Be3ZnO4 in Amm2, +1.5% uniaxial strain along [010] by GGA-PBEsol -> electron effective mass 0.45 electron masses
ordered Sc$_{0.875}$Al$_{0.125}$N in C2/m, uniaxial strain ∥ [010]: +0.5% by MACE-MPA-0 (machine-learned potential) -> energy relative to the unstrained cell 0.317 meV/atom, uniaxial stress, positive in tension 1.833 GPa
Ga$_{5}$Au$_{2}$ in I4/mmm, pressure: 8 GPa by DFT-LDA -> density of states within about 0.2 eV of the Fermi level 0.345 states/eV per atom
NiAgKP$_{2}$ in I$\bar{4}$m2 by GGA-PBEsol -> volume 16.9 Å³ per atom
EuTe in Fm-3m, +2% uniaxial strain along [111] by GGA-PBE (remark: doubtful) -> density of states within about 0.2 eV of the Fermi level 0.586 states/eV per atom, spin polarisation near the Fermi level 83.89 %
Nb$_{2}$Ta$_{2}$HfN$_{5}$ in I4mm, -0.8% isotropic strain within the (001) plane by revTPSS (remark: doubtful) -> density of states within about 0.2 eV of the Fermi level 0.336 states/eV per atom
platinum(IV) sulfide, freestanding sheet by GGA-PBEsol -> ionization energy 6.36 eV
Sn$_{2}$CaPbO$_{6}$ in P4/mmm by MACE-MPA-0 (machine-learned potential) -> volume 13.7 Å³ per atom
cubic perovskite BiAlO$_{3}$ by revPBE -> formation energy -1.80 eV per atom
scheelite SrWO4 in I41/a, +1.2% uniaxial strain along [001] by optB88-vdW -> electron effective mass 2.96 electron masses
In2GaAl3N6 in P31m, -1.2% uniaxial strain along [0001] by RPBE -> hole mass (harmonic mean over directions) 0.514 m_e
Mg$_{2}$GeO$_{2}$Se$_{2}$ in Cm by GGA-PBEsol -> hole mass (harmonic mean over directions) 1.256 m_e
Zn$_{4}$PbSe$_{5}$ in I4/mmm by GGA-PBEsol (remark: doubtful) -> density of states within about 0.2 eV of the Fermi level 0.177 states/eV per atom
cubic perovskite potassium magnesium trifluoride, +1% isotropic strain within the (001) plane by PET-OMAD-S (machine-learned potential) -> volume 12.9 Å³ per atom; vs experimental value: unstrained KMgF3 (Pm-3m): volume = 12.67 Å³/atom (diffraction)
BaAl2TiO6 in P4/mmm by GGA-PBEsol -> electron effective mass 0.92 electron masses
PtSnS$_{2}$Se$_{2}$ in P2/m by optB88-vdW -> volume 23.3 Å³ per atom